Computed values

YLa (P-3m1) was studied in r²SCAN+SOC, where its V/N equals 36 Å3/atom.
CdSnS2 (P4/mmm) was studied in optB88-vdW, where its V/N equals 23 Å3/atom.
Within MACE-MPA-0 (machine-learned potential), MgHg3O4 (P-43m) is found to have a V/N of 17 Å3/atom.
Within PET-OMAD-S (machine-learned potential), Hf2NbSi (P4/mmm) is found to have a V/N of 18 Å3/atom.
ZrV3 (Fm-3m) was studied in DFT (LDA), where its V/N equals 15 Å3/atom.
Within DFT (r2SCAN), MoRh3Ga2 (P4/mmm) is found to have a V/N of 14 Å3/atom.
TaRh2 (Cmmm) (under biaxial strain of +0.8% in the (001) plane) was studied in hybrid DFT (HSE06), where its V/N equals 15 Å3/atom.
Sr2CdP2 (Cmc2_1) was studied in hybrid DFT (HSE06), where its V/N equals 27 Å3/atom.
Ti2VSi2 (P4/mbm) (-0.5% uniaxial strain along [110]) was studied in DFT (r2SCAN), where its V/N equals 14 Å3/atom.
Within DFT (PBEsol), Ag2O3 (Fdd2) (-3% biaxial strain in the (100) plane) is found to have a V/N of 12 Å3/atom. In the lab, unstrained Ag2O3 (Fdd2) shows a volume of 12.36 Å³/atom (diffraction).
LaRh2PtB (P4/mmm) was studied in PET-OMat-S (machine-learned potential), where its V/N equals 16 Å3/atom.
Fe6Co4NiPd (C2/m) was studied in PET-OMat-S (machine-learned potential), where its V/N equals 12 Å3/atom.
ZrCo2P2 (P-3m1) (external pressure of 3 GPa) was studied in DFT (LDA), where its V/N equals 13 Å3/atom.
Ba2Cd2O2SeTe (P3m1) was studied in DFT (r2SCAN), where its V/N equals 27 Å3/atom.
Within DFT (PBEsol), AgTaS3 (Cmcm) is found to have a V/N of 18 Å3/atom. In experiments on AgTaS3 (Cmcm), the volume is 18.39 Å³/atom (diffraction).
KNaZnO2 (C2/c) was studied in PBEsol+D3(BJ), where its V/N equals 14 Å3/atom. Experiment gives KNaZnO2 (P21/c) a volume of 15.13 Å³/atom (diffraction).